First-principles data

With r2SCAN, we obtain for CdCl6Na2Pb in #146 (+1.5% strain along [1-100], no Poisson relaxation) a frequency of the lowest Γ-point optical mode (negative values denote imaginary frequencies) of 61.08 cm-1, an average high-frequency dielectric constant of 3.184 and a long-wavelength refractive index n∞ averaged over polarisation directions of 1.784.
When unstrained BaRuO3 (9-layer polytype, R-3m) is measured, the highest zone-centre phonon is 625 cm⁻¹ (single crystal, 300 K, Raman scattering). With PBEsol, we obtain for 9R-BaRuO3 in R-3m (-1.6% uniaxial strain along [0001]) (remark: without LO-TO splitting) a maximum zone-center phonon frequency (no LO-TO splitting) of 695 cm-1.
Calculations on HfSi6TaV in #3 with BEEF-vdW yield a mean density of states in a window of roughly ±0.2 eV centred on EF of 0.273 states/eV per atom.
Calculations on CaBi2O6 in P-31m (+1% biaxial strain in the (0001) plane, other dimensions held) with MACE-MPA-0 (machine-learned potential) (remark: without LO-TO splitting) yield a maximum zone-center phonon frequency (no LO-TO splitting) of 559 cm-1.